Computed values

According to rev-vdW-DF2, ScAlN2 [R-3m] (+1% biaxial strain in the (10-10) plane, other dimensions held) has a calculated smallest valence-to-conduction band gap at the same k-point of 2.571 eV.
According to PBE+D3(BJ), trigonal TaWSe4 [P-3m1] has a V/N of 20.6 A^3/atom.
At the rev-vdW-DF2 level, tetragonal SnGeO2 [P4/nmm] (+4.5% (001) biaxial strain) (remark: without LO-TO splitting) shows a highest optical phonon frequency at Γ of 477 cm^-1.
At the GGA-PBE level, orthorhombic NbCr5B3 [Pmma] shows a calculated band gap on the k-point mesh, which may exceed the true gap (0 if below 0.1 eV) of 0.00 eV.
At the GGA-PBEsol level, Al2B2N3Sb [Amm2] shows a V/N of 14.2 A^3/atom.
At the PET-OMat-S (machine-learned potential) level, BiFeO3 [R3c] (-0.5% biaxial strain in the (0001) plane) (remark: not the ground state) shows an energy difference ΔE with respect to the unstrained lattice of 0.584 meV atom⁻¹ and a ⟨σ∥⟩ (tension positive) of -1.457 GPa.
According to SevenNet-l3i5 (machine-learned potential), tetragonal Zn5S4Te [I-4m2] (-1.5% (001) biaxial strain) has a V/N of 21.7 A^3/atom.
According to EAM (force field), Fe3CoPtNi [P3m1] (-0.75% biaxial strain in the (0001) plane) has an energy difference ΔE with respect to the unstrained lattice of 1.716 meV atom⁻¹ and a ⟨σ∥⟩ (tension positive) of -3.228 GPa.
At the GGA-PBEsol level, CaCu5-type SrCu5 (-3% (0001) biaxial strain) shows a V/N of 14.9 A^3/atom. In experiments on unstrained SrCu5 (P6/mmm), the volume is 16.21 Å³/atom (diffraction).
At the GGA-PBEsol level, rhombohedral sodium cobalt oxide [R3m] (remark: doubtful) shows a calculated E_gap of 0.81 eV.
At the PBE+D3(BJ) level, tetragonal SnZnO2 [P4mm] (at p = 0.5 GPa) shows an electronic density of states near the Fermi level (within about 0.4 eV) of 0.129 states/eV per atom.
According to GGA-PBE, hexagonal potassium phosphide [P63/mmc] (shear strain of +1.8% between the [1-100] and [0001] directions) has an average nearest-neighbor distance ⟨dNN⟩ of 3.310 angstrom, a shortest P–neighbor distance in the first coordination shell of 3.300 angstrom and a maximum first-shell P–neighbour separation r_max of 3.765 angstrom.
According to r²SCAN, tetragonal SrAgSBr [P4/nmm] has a calculated density of 4.928 g cm⁻³, an average nearest-neighbor distance ⟨dNN⟩ of 2.871 angstrom, a cell parameter a of 5.067 angstrom, a unit-cell parameter c of 8.070 angstrom and a mean bond length between the Br site and its 4 nearest neighbours of 3.096 angstrom.
At the PBE+D3(BJ) level, cristobalite-type boron phosphate (uniaxial ε_[100] = +1%, ε⊥ = 0) shows an energy difference ΔE with respect to the unstrained lattice of 0.234 meV atom⁻¹ and a uniaxial stress (+ tensile, − compressive) of 1.477 GPa.
At the r2SCAN+rVV10 level, ZrTe3 [P21/m] shows an electronic density of states near the Fermi level (within about 0.2 eV) of 0.292 states/eV per atom.
At the GGA-PBE level, CaGa2P2 [P63/mmc] shows a V/N of 21.4 A^3/atom.
According to GW (G0W0@PBE), rhombohedral AsSbSTe2 [R3m] (at p = 2 GPa) (remark: doubtful: the step to a band edge, which was taken from another method's bands, may not hold here) has a calculated E_gap of 0.25 eV.
At the MACE-MPA-0+D3(BJ) (machine-learned potential) level, NaLiTa2O6 [Fm-3m] (remark: without LO-TO splitting) shows a highest optical phonon frequency at Γ of 989 cm^-1.
According to MACE-MPA-0 (machine-learned potential), Hf3Ti2N5 [R-3m] (-1% uniaxial strain along [11-20]) has a V/N of 10.8 A^3/atom.
At the GGA-PBEsol level, B2 MnRh shows a bulk modulus of 206 GPa.
At the PET-MAD-S 1.6 (machine-learned potential) level, AgSi4 [Fmmm] shows a Hill-averaged shear modulus GH of 25.97 GPa, an isotropic Young's modulus in the Voigt–Reuss–Hill (VRH) scheme of 71.24 GPa, a maximum zone-centre phonon frequency ω_max of the modelled cell of 469.9 cm^-1, a ν_VRH of 0.372, a longitudinal wave velocity of the polycrystalline aggregate of 5.571 km/s and a transverse sound velocity vt of the polycrystalline aggregate of 2.518 km/s.
At the GFN1-xTB (tight binding) level, trigonal Ga3AlAs4 [P3m1] shows a V/N of 23.4 A^3/atom.
At the DFT-LDA level, La2YLuO6 [P3m1] (-2% biaxial strain in the (0001) plane) shows a calculated E_gap of 3.34 eV.
At the GGA-PBEsol level, trigonal InAlNSb [P3m1] (remark: doubtful) shows a Fermi velocity averaged over the Fermi surface of 4.647 10⁵ m/s.
According to GGA-PBE, cubic nickel disilicide [Fm-3m] has a density of states at the Fermi energy of 0.296 states/eV per atom and a Fermi velocity averaged over the Fermi surface of 6.865 10⁵ m/s.
According to MACE-MPA-0 (machine-learned potential), Ta2AuCu [Pmmm] has a heat of formation of 0.04 eV atom⁻¹.
According to PET-OMat-S (machine-learned potential), FeCo2Ni [R-3m] has a heat of formation of 0.03 eV atom⁻¹.
At the rigid-ion Morse (force field) level, hexagonal titanium dioxide [P6422] shows a V/N of 19.2 A^3/atom. In experiments on TiO2 (P42/mnm), the volume is 10.39 Å³/atom (diffraction).
According to GGA-PBEsol, cubic manganese aluminum [Pm-3m] has a maximum site-projected spin moment of 1.786 Bohr magnetons. In the lab, MnAl (τ, P4/mmm) shows an ordered moment of 1.94 μB (for Mn).
At the HSE06@PBE level, triclinic WMoTeSe3 [P1] (uniaxial ε_[001] = +2%, ε⊥ = 0) shows a calculated smallest valence-to-conduction band gap at the same k-point of 1.542 eV.
According to PBE+D3(BJ), monoclinic Bi2Sc4SeTe8 [Cm] (remark: doubtful) has an electron effective mass of 0.43 m₀.
According to GGA-PBEsol, Heusler Co2MnSb [Fm-3m] has a calculated E_gap of 0.00 eV.